Simulation summary

Crystal & Symmetry & Case & Method & Remark & Result & observed \\
\hline
TiGeSi2O8 & Pm, no. 6 & - & LAK & - & direction-averaged hole mass mh (harmonic mean) 1.532 m₀ & - \\
perovskite ZnKF3 & Pm-3m, no. 221 & (110) biaxial strain, ε = +1.2% & WC & doubtful & direction-averaged hole mass mh (harmonic mean) 1.130 m₀ & - \\
C4H11NO2Se & Pmn21, no. 31 & - & r2SCAN+rVV10 & - & direction-averaged hole mass mh (harmonic mean) 1.386 m₀ & - \\
C6H6N2O2Te & P-1, no. 2 & P = 2 GPa & mBEEF & doubtful & direction-averaged hole mass mh (harmonic mean) 1.956 m₀ & - \\
K2TlPO4 & Imm2 & -1.5% biaxial strain in the (001) plane & r2SCAN & doubtful & direction-averaged hole mass mh (harmonic mean) 1.270 m₀ & - \\
ZnMg5Se3Te3 & P3m1, no. 156 & (11-20) biaxial strain, ε = -1.5% & HLE17 & - & direction-averaged hole mass mh (harmonic mean) 0.586 m₀ & - \\
CsNaBi2Ti4O12 & Amm2 & -0.5% biaxial strain in the (001) plane & r2SCAN & doubtful & direction-averaged hole mass mh (harmonic mean) 1.498 m₀ & - \\
VPO5 & P42/mbc, no. 135 & uniaxial strain ∥ [001]: +1% & WC & doubtful & direction-averaged hole mass mh (harmonic mean) 6.438 m₀ & - \\
ordered Mg0.25Cd0.25Zn0.25Hg0.25Te & Pmm2, no. 25 & - & SCAN+rVV10 & - & direction-averaged hole mass mh (harmonic mean) 0.200 m₀ & - \\
Na2TlPSe4 & I-42m & on the lattice of Na2TlPS4 & optPBE-vdW & - & direction-averaged hole mass mh (harmonic mean) 0.551 m₀ & - \\
Pb2SrCaTe4 & P2/m & - & r2SCAN & - & direction-averaged hole mass mh (harmonic mean) 0.322 m₀ & - \\
WSe2 & P-6m2, no. 187 & P = 0.5 GPa & LDA & - & direction-averaged hole mass mh (harmonic mean) 0.854 m₀ & WSe2 (single layer, P63/mmc): hole mass = 0.54 m_e (monolayer, film, ARPES) \\
InAl5P2As4 & P3m1 & -1.5% biaxial strain in the (0001) plane & HLE17 & - & direction-averaged hole mass mh (harmonic mean) 0.334 m₀; 50th-percentile optical transition energy 5.157 eV & - \\
AgRuF6 & P-31c, no. 163 & P = 20 GPa & r2SCAN & doubtful & direction-averaged hole mass mh (harmonic mean) 0.911 m₀ & - \\
GaAlCuLiSe4 & Aem2, no. 39 & - & PBEsol & doubtful & direction-averaged hole mass mh (harmonic mean) 0.607 m₀ & - \\
RuO4 & C2/c, no. 15 & (100) biaxial strain, ε = -1% & rev-vdW-DF2 & doubtful & direction-averaged hole mass mh (harmonic mean) 2.692 m₀ & - \\
InCaAsS & R3m, no. 160 & - & HSE06 & doubtful & direction-averaged hole mass mh (harmonic mean) 0.244 m₀ & - \\
C6H4F8N2O6 & P-1, no. 2 & (100) biaxial strain, ε = -0.8% & HISS & doubtful & direction-averaged hole mass mh (harmonic mean) 5.746 m₀ & - \\
NiBaO2 & Cmcm, no. 63 & (100) biaxial strain, ε = +1.6% & LDA & doubtful: the gap is so narrow that the bands may be inverted & direction-averaged hole mass mh (harmonic mean) 1.450 m₀ & - \\
Ba2SiSe2S2 & P21/m, no. 11 & - & vdW-DF-cx & doubtful & direction-averaged hole mass mh (harmonic mean) 0.519 m₀ & - \\
AgBC4N4 & P-43m, no. 215 & P = 3 GPa & PBEsol & doubtful & direction-averaged hole mass mh (harmonic mean) 3.296 m₀ & - \\
Cd2Al3GaS8 & C2 & - & SCAN & doubtful & direction-averaged hole mass mh (harmonic mean) 1.032 m₀ & - \\
chalcopyrite MgGeP2 & - & (001) biaxial strain, ε = +3% & LDA & - & direction-averaged hole mass mh (harmonic mean) 0.239 m₀ & - \\
C50H48N6S2 & P-1, no. 2 & - & rVV10 & doubtful & direction-averaged hole mass mh (harmonic mean) 2.287 m₀ & - \\
β-TeO3 & - & uniaxial strain ∥ [0001]: -2.4% & r2SCAN & - & direction-averaged hole mass mh (harmonic mean) 2.776 m₀; strain energy 4.487 meV atom⁻¹; σ (uniaxial, tension positive) -5.067 GPa & - \\
Ag3Cd2PO6 & C2/m & - & HSE06 & doubtful & direction-averaged hole mass mh (harmonic mean) 1.936 m₀ & - \\
SiBr4 & C2/c & at 8 GPa & r2SCAN & doubtful & direction-averaged hole mass mh (harmonic mean) 1.232 m₀ & - \\
V2Co2O7 & C2/c, no. 15 & - & HSE06 & - & direction-averaged hole mass mh (harmonic mean) 2.796 m₀; maximum atom-resolved spin moment 2.602 μ_B & - \\
B2S2O9 & C2, no. 5 & (001) biaxial strain, ε = +0.5% & r2SCAN+D3(BJ) & - & direction-averaged hole mass mh (harmonic mean) 2.537 m₀; strain energy 0.123 meV atom⁻¹; average in-plane stress (tensile positive) 0.900 GPa & - \\
Lu2Se3 & R-3, no. 148 & - & r2SCAN & - & direction-averaged hole mass mh (harmonic mean) 0.408 m₀ & - \\
CO2-III & - & P = 6 GPa & rVV10 & doubtful: two programs disagree under rVV10 & direction-averaged hole mass mh (harmonic mean) 2.124 m₀ & - \\
TlGaF6 & R-3 & -1.5% biaxial strain in the (0001) plane & GLLB-SC & doubtful & direction-averaged hole mass mh (harmonic mean) 2.567 m₀ & - \\